| Crystal | Symmetry | Case | Theory | Remark | Result | experiment |
|---|---|---|---|---|---|---|
| Ge2H6O2Te | Cmcm | - | HSE03 | - | calculated smallest direct gap 3.365 eV | - |
| TiPt2S3Se3 | R3, no. 146 | in the TiSn2S3Se3 lattice | rev-vdW-DF2 | - | calculated smallest direct gap 0.875 eV | - |
| Si2H6Cl5SeTa | Cmc21 | - | PBEsol0+SOC | - | calculated smallest direct gap 4.250 eV | - |
| TlSnSbBr6 | P312, no. 149 | - | HSE12s | - | calculated smallest direct gap 2.721 eV; hole mass (harmonic mean over directions) 0.621 m_e | - |
| CuAlSe2 | R3m | - | DFT-HSE06 | - | calculated smallest direct gap 0.223 eV | CuAlSe2 (chalcopyrite, I-42d): band gap 2.7 eV (direct) |
| MgZn3S4 | R3m, no. 160 | - | evGW0@r²SCAN | - | calculated smallest direct gap 3.896 eV | Zn0.75Mg0.25S (alloy, P63mc): band gap 3.95 eV (film, 300 K, optical transmission) |
| BiGaO2S | P4mm, no. 99 | - | RS-DDH | - | calculated smallest direct gap 3.464 eV | - |
| ZrSnPtS6 | P3m1 | -0.5% biaxial strain in the (0001) plane | HSE06+D3 | - | calculated smallest direct gap 2.099 eV; energy relative to the unstrained cell 0.681 meV/atom; mean in-plane stress, positive in tension -0.961 GPa | - |
| TeBr | P-1, no. 2 | in the TeI lattice | HSE06@PBE | - | calculated smallest direct gap 1.609 eV | - |
| perovskite lanthanum lutetium oxide | - | -3.6% biaxial strain parallel to (100) | HSE06@PBE | doubtful: a single step from semilocal orbitals may not be sound here | calculated smallest direct gap 7.348 eV | unstrained LaLuO3 (perovskite, Pnma): optical gap 5.6 eV |
| MgTiBr6 | R-3, no. 148 | - | vdW-DF3-opt1 | - | calculated smallest direct gap 1.210 eV | - |
| β-bismuth orthoniobate | - | -0.5% biaxial strain parallel to (010) | DFT-HSE06 | - | calculated smallest direct gap 3.761 eV | BiNbO4 (P-1): optical gap 3.36 eV (at an unstated temperature, by diffuse reflectance, on a polycrystal) |
| MgPb2ZnS4 | I-4 | - | PBEsol0 | doubtful: the cell's symmetry or starting geometry may have kept it from a lower structure | calculated smallest direct gap 3.058 eV | - |
| Zn5In2S8 | I-4m2, no. 119 | uniaxially strained by +1.6% along [110] | DFT-r2SCAN | - | calculated smallest direct gap 2.004 eV | unstrained Zn5In2S8 (P3m1): band gap 2.88 eV (powder, diffuse reflectance) |
| Ba5N2SeS | Cm, no. 8 | in the Sr5N2SeS lattice | DFT-HSE06 | - | calculated smallest direct gap 1.678 eV; hole mass (harmonic mean over directions) 1.164 m_e | - |
| CsSrCaO6Br | R3, no. 146 | - | DFT-HSE06 | - | calculated smallest direct gap 3.434 eV | - |